Computed values

Within HSE06, Y3Sc3P2As3Sb in Cm is found to have a cell volume per atom of 23 Å^3/atom.
Cu₂ZnGeS₄ (CZGeS) in No. 40 was studied in PBEsol, where its cell volume per atom equals 18 Å^3/atom.
Within PBEsol, FePd2Ni in P2/m is found to have a cell volume per atom of 13 Å^3/atom.
In the lab, C10H8I2N2Pt (C2/c) at ambient pressure shows a volume of 13.24 Å³/atom (295 K, diffraction). C10H8I2N2Pt in C2/c (at 2 GPa) was studied in rVV10, where its cell volume per atom equals 12 Å^3/atom.
Within r2SCAN, NbAlF₅ in No. 71 (remark: doubtful: a missing or small moment may come from starting with too little spin, or none) is found to have a cell volume per atom of 13 Å^3/atom.
Within PBEsol, RuAg₂O₂F₄ in No. 12 is found to have a cell volume per atom of 16 Å^3/atom.
Within TPSS, ordered Mg₂Zn₀.₅Hg₀.₅As₂ in No. 156 (-3% uniaxial strain along [0001]) is found to have a cell volume per atom of 21 Å^3/atom.
ordered Sn₀.₃Ge₀.₄Si₀.₃ in No. 44 (+0.75% biaxial strain in the (001) plane) was studied in PBEsol, where its cell volume per atom equals 25 Å^3/atom.
Within r2SCAN, ordered Mg₀.₄Cd₀.₄Zn₀.₂Te in No. 160 is found to have a cell volume per atom of 27 Å^3/atom.
Experiment gives Mo2N (I41/amd) a volume of 11.76 Å³/atom (diffraction). Mo₂N (dimolybdenum nitride) in No. 136 was studied in WC, where its cell volume per atom equals 12 Å^3/atom.
Within PET-OMat-S (machine-learned potential), Ba₄SnBr₁₀ in No. 87 is found to have a cell volume per atom of 38 Å^3/atom.
TiRh3B in Pm-3m was studied in PBEsol, where its cell volume per atom equals 13 Å^3/atom.
Within PET-OMAD-S (machine-learned potential), Ag₃Ga₂BiSe₆ in No. 12 is found to have a cell volume per atom of 21 Å^3/atom.
SrSbVO₅ in No. 2 was studied in PBEsol, where its cell volume per atom equals 15 Å^3/atom.
Mo2Se3Te in P-6m2 was studied in r2SCAN+D3(BJ), where its cell volume per atom equals 22 Å^3/atom.
Within HSE06, NiAgSn₆ in No. 148 is found to have a cell volume per atom of 24 Å^3/atom.
GaAlPAs in Pmm2 (-3% biaxial strain in the (001) plane) was studied in GFN1-xTB (tight binding), where its cell volume per atom equals 22 Å^3/atom.
Measurements on unstrained SiC (P3m1) find a volume of 10.34 Å³/atom (diffraction). Within MEAM (force field), 15R-carborundum in No. 160 (-1.6% uniaxial strain along [1-100]) is found to have a cell volume per atom of 10 Å^3/atom.
In experiments on unstrained CaAg2 (Imma), the volume is 23.05 Å³/atom (diffraction). Within r2SCAN, CaAg₂ in No. 74 (-1% biaxial strain in the (001) plane) is found to have a cell volume per atom of 23 Å^3/atom.
Within r2SCAN+D3(BJ), Ta₂MoS₄Se₂ in No. 156 is found to have a cell volume per atom of 20 Å^3/atom.
When unstrained Ta2Co (I4/mcm) is measured, the volume is 15.49 Å³/atom (diffraction). Ta2Co in I4/mcm (+2% biaxial strain in the (110) plane) was studied in EAM (force field), where its cell volume per atom equals 16 Å^3/atom.
Within PBEsol, Ca₄Cu₂S₅O in No. 12 is found to have a cell volume per atom of 19 Å^3/atom.
MgPb₃Se₂Te₂ in No. 65 was studied in PBEsol, where its cell volume per atom equals 29 Å^3/atom.
Within N12, LaIr3Ni2 in P6/mmm is found to have a cell volume per atom of 16 Å^3/atom.